Simulation summary

Ti2Mn2CdGe7 (I-4m2) was studied in PBE, where its maximum site-projected spin moment equals 3.210 Bohr magnetons.
Within LDA, 1T-MnO2 (P-3m1) is found to have a maximum site-projected spin moment of 3.026 Bohr magnetons. When MnO2 (P42/mnm) is measured, the ordered moment is 2.34 μB (for Mn).
Within r²SCAN, CoNaSi₂O₆ (C2/c) is found to have a maximum site-projected spin moment of 3.080 Bohr magnetons.
VWS₂Te₂ (P3m1) (constrained to the WMoS₂Te₂ lattice) was studied in HSE06, where its maximum site-projected spin moment equals 1.412 Bohr magnetons.
Within r²SCAN, Fe₂Lu₂O₅ (Pbam) is found to have a maximum site-projected spin moment of 3.540 Bohr magnetons.
Within LDA+U, CuLi₃F₆ (P2₁/c) is found to have a maximum site-projected spin moment of 1.135 Bohr magnetons.
Within HSEsol, a sheet of CuCl2 (+2% biaxial strain in its plane) is found to have a maximum site-projected spin moment of 0.603 Bohr magnetons.
K2FeP2O7 (P-421m) was studied in PBE+U, where its maximum site-projected spin moment equals 3.740 Bohr magnetons.
Hf₂NiNaF₁₁ (C2/m) was studied in r²SCAN, where its maximum site-projected spin moment equals 1.800 Bohr magnetons.
Within r²SCAN, Cs2V6O13 (C2/m) is found to have a maximum site-projected spin moment of 1.030 Bohr magnetons.
Within r²SCAN, BaMnAsBi (I4/mmm) is found to have a maximum site-projected spin moment of 4.051 Bohr magnetons.
FeCrN₂ (P4̄m2) (constrained to the VFeN₂ lattice) was studied in PBEsol (remark: doubtful), where its maximum site-projected spin moment equals 1.401 Bohr magnetons.
Ti₃BaO₆ (P4/mmm) was studied in PBEsol (remark: doubtful), where its maximum site-projected spin moment equals 0.969 Bohr magnetons.
V₂CdP₄O₁₄ (P1̄) was studied in PBEsol+U, where its maximum site-projected spin moment equals 1.869 Bohr magnetons.
NaMnP2O7 (P-1) was studied in PBE+U, where its maximum site-projected spin moment equals 3.920 Bohr magnetons.
inverse trirutile WCr₂O₆ (P4₂/mnm) (magnetic ordering: ferromagnetic) was studied in r²SCAN, where its maximum site-projected spin moment equals 2.795 Bohr magnetons. In experiments on WCr2O6 (tetragonal, P42/mnm), the ordered moment is 2.1 μB (for Cr, neutron diffraction).
Within r²SCAN, Cr₇LiO₁₂ (Im3̄) is found to have a maximum site-projected spin moment of 2.990 Bohr magnetons.
MoLa₂N₂O₂ (P6̄m2) was studied in HSE06+D3(BJ), where its maximum site-projected spin moment equals 0.930 Bohr magnetons.
RuCePO (P4/nmm) was studied in PBE, where its maximum site-projected spin moment equals 1.016 Bohr magnetons.
Within PBE+U, CoCuGeO₄ (Imma) is found to have a maximum site-projected spin moment of 2.530 Bohr magnetons.
nickel dichloride (R3̄m) (constrained to the NiBr₂ lattice) was studied in LDA+U, where its maximum site-projected spin moment equals 1.649 Bohr magnetons. In the lab, unstrained NiCl2 (R-3m) shows an ordered moment of 2.11 μB (for Ni).
Within revPBE+D3(BJ), Na2Cu2TeO6 (C2/m) is found to have a maximum site-projected spin moment of 0.696 Bohr magnetons.
An atomically thin sheet of Bi₂MnSe₄ was studied in LDA, where its maximum site-projected spin moment equals 4.082 Bohr magnetons.
lanthanum gadolinium oxide (P3m1) ((0001)-plane biaxial strain: +2%) was studied in PW91, where its maximum site-projected spin moment equals 6.892 Bohr magnetons.
Within PBE, Ni₃SrGe₂ (P6₃/mmc) is found to have a maximum site-projected spin moment of 0.000 Bohr magnetons.
ScYCe₂O₆ (P3m1) was studied in PBEsol, where its maximum site-projected spin moment equals 0.889 Bohr magnetons.
Within PBE, HfCo6Zn5Ga (P-6m2) is found to have a maximum site-projected spin moment of 1.240 Bohr magnetons.
Within r²SCAN, Li3Fe3NiO8 (R-3m) is found to have a maximum site-projected spin moment of 4.102 Bohr magnetons.
FeSrCsO₃ (Cmce) was studied in r²SCAN, where its maximum site-projected spin moment equals 3.860 Bohr magnetons.
Rh₅MnSc₂C₂ (P4/mbm) was studied in PBE, where its maximum site-projected spin moment equals 3.700 Bohr magnetons.
Within PBEsol, Ba2CuTeO6 (I4/mmm) (+2% biaxial strain in the (110) plane) is found to have a maximum site-projected spin moment of 0.541 Bohr magnetons, an energy difference ΔE with respect to the unstrained lattice of 3.896 meV atom⁻¹ and a mean biaxial stress (tension positive) of 2.573 GPa.
An atomically thin sheet of CrVCl₆ (-0.5% in-plane uniaxial strain perpendicular to the shortest lattice vector) was studied in PBE, where its maximum site-projected spin moment equals 3.016 Bohr magnetons.